Calculated properties

NaPb3Se4 [Pm-3m, #221] | DFT (r2SCAN) | average volume per atom: 27.6 Å3/atom
TbIn4Te5 [R-3m, #166] | r2SCAN+rVV10 (remark: 4f moments left out) | total magnetic moment per atom: 0.00 μB/atom
SrMgSnF6 [Pmn21, #31] | r2SCAN+rVV10 | modulus of elasticity in shear: 21 GPa | E-modulus: 53 GPa
Cs2Co2O5 [Cmc21] | r2SCAN+U | total magnetic moment per atom: 0.00 μB/atom
Y2NiIr6 [R-3m, #166] | DFT (r2SCAN) | bulk elastic modulus: 227 GPa
Ba3Sb4O13 [R3m, #160] | DFT (r2SCAN) | ΔH_f: -2.02 eV per atom
IrTeBr [R3m, #160] | r2SCAN+rVV10 | average volume per atom: 25.7 Å3/atom
Li2SiO3 [Aem2, #39] | DFT (r2SCAN) | average volume per atom: 10.0 Å3/atom; vs measured: Li2SiO3 (Cmc21): volume 9.84 Å³/atom (diffraction)
AgMnF6 [P-1, #2] | r2SCAN+rVV10 | mass density: 4.71 g cm⁻³ | energy above the lowest-energy combination of other phases: -60 meV atom⁻¹ | atomisation energy per atom: 3.68 eV per atom
NiTe3 [R-3c, #167] | r2SCAN+rVV10 | average volume per atom: 23.6 Å3/atom
Hg3S2F2 [I213] | r2SCAN with spin-orbit coupling | Rashba parameter at the conduction band minimum (r2SCAN): 0.01 eV Å | valence-band-edge valley splitting calculated with r²SCAN: 0.000 meV
Ra5SrO(O2)5 [P4/mmm] | r2SCAN+rVV10 | calculated min. direct gap: 2.74 eV
YbIr4B [P6/mmm, #191] | DFT (r2SCAN) | mass density: 17.23 g cm⁻³ | energy above the lowest-energy combination of other phases: 96 meV atom⁻¹ | atomisation energy per atom: 6.55 eV per atom | D(E_F): 1.28 per eV per atom
Ti5Mn3N [P4/mmm] | DFT (r2SCAN) | mass density: 5.86 g cm⁻³ | atomisation energy per atom: 4.76 eV per atom | D(E_F): 0.722 per eV per atom
LiBe(CO3)F [R3, #146] | hybrid DFT (HSE06) | average volume per atom: 11.9 Å3/atom
Heusler ScPt2Al | DFT-PBE | ΔH_f: -1.11 eV per atom